Simulation summary

r2SCAN50 gives Sr$_4$BiSbBr$_2$ (P2/m, #10) (superlattice period 1 + 1) a calculated E$_{gap}$ of 3.27 eV.
HSE predicts that PbFCl-type lanthanum sulfofluoride has a cell parameter a of 4.036 angstrom, a unit-cell parameter c of 6.981 angstrom, a density of 5.549 g/cm³, a mean nearest-neighbour (NN) spacing of 2.697 angstrom and an average nearest-neighbor distance around S (CN = 13) of 3.204 angstrom. In the lab, LaSF (P4/nmm) shows a = 4.04, c = 6.97 Å (diffraction) and a density of 5.581 g/cm³ (tetragonal PbFCl type, X-ray density).
EAM (force field) predicts that Mg$_4$PdPtCu$_6$ (R$\bar{3}$m, #166) (superlattice period 1 + 1) (remark: doubtful: it relaxed to a cell whose proportions differ from the given one's by over 8%) has a bulk modulus K of 105 GPa.
r²SCAN gives ordered Mo$_{0.5}$W$_{0.5}$Si$_{0.5}$Ge$_{1.5}$ (Amm2, #38) (superlattice period 1 + 1) a Debye temperature Θ$_D$ from the average sound velocity of 546.0 K.
PET-OMAD-S (machine-learned potential) gives Cs2Pb2AsP (R3m) (1 + 1 superlattice) a bulk modulus K of 21 GPa.
r²SCAN gives Fe$_2$CuCo$_2$NiCdGa (Pmm2, #25) (superlattice period 1 + 1) a mean density of states in a window of roughly ±0.4 eV centred on E$_F$ of 0.496 states/eV per atom, an electron spin polarization in an energy window around E$_F$ of -38.00 % and a largest on-site spin moment of 3.037 μB.
HSE predicts that Au$_4$CuIn (Cmmm, #65) has a ΔH$_f$ of -0.10 eV per atom.
EAM (force field) predicts that Heusler TaCo$_2$Al has a second-order elastic constant C$_{11}$ of 134.0 GPa, a second-order elastic constant C$_{12}$ of 136.6 GPa and a second-order elastic constant C$_{44}$ of 59.90 GPa.
r²SCAN predicts that PdPtTe2 (P-3m1) (3 + 3 superlattice) has an atomic volume of 21.8 Å³ per atom.
CAM-B3LYP predicts that Zn2Cd2SeTe3 (R3m) (2 + 2 superlattice) (remark: doubtful: differences from other cells or methods may come from unequal k-meshes, smearings or other settings) has a median optical transition energy E$_{med}$ of 8.367 eV.
HSE gives HfZrAl (Amm2, #38) (superlattice period 1 + 1) an atomic volume of 20.4 Å³ per atom.
HSE predicts that magnesium tin nitride (Cm, #8) has a cell parameter a of 11.26 angstrom, a lattice parameter b of 3.392 angstrom, a unit-cell parameter c of 5.912 angstrom, a density of 5.112 g/cm³, a mean nearest-neighbour (NN) spacing of 2.044 angstrom and a β (conventional cell) of 100.1 °.
r²SCAN predicts that U$_2$SbAsSe$_2$ (P2$_1$/m, #11) (superlattice period 2 + 2) has a mean density of states in a window of roughly ±0.4 eV centred on E$_F$ of 0.832 states/eV per atom, an electron spin polarization in an energy window around E$_F$ of 79.24 % and a largest on-site spin moment of 2.523 μB.
r²SCAN predicts that chalcopyrite copper aluminum selenide has a harmonic average of the effective mass of holes over crystal directions of 0.489 m_e.
GGA-PBEsol predicts that BaCaZrPbO$_6$ (Cm, #8) (superlattice period 1 + 1) has an atomic volume of 14.2 Å³ per atom.
r²SCAN gives InB$_2$ (P6/mmm, #191) a second-order elastic constant C$_{33}$ of 90.46 GPa, a second-order elastic constant C$_{44}$ of 11.50 GPa, a Poisson's ratio (Voigt–Reuss–Hill average) of 0.331, a speed of sound (longitudinal, polycrystalline) of 5.205 km/s, a v$_t$ (polycrystal) of 2.619 km/s and a Debye temperature Θ$_D$ from the average sound velocity of 383.9 K.
HSE predicts that MoRuSi (P$\bar{6}$m2, #187) has a calculated E$_{gap}$ of 0.00 eV.
DFT-LDA gives ordered BiSeI$_{0.5}$Cl$_{0.5}$ (P3m1, #156) (superlattice period 1 + 1) an electron effective mass of 0.37 m_e.
SOGGA11 gives Sc$_4$Co$_3$Ga (P4/mmm, #123) an atomic volume of 17.2 Å³ per atom.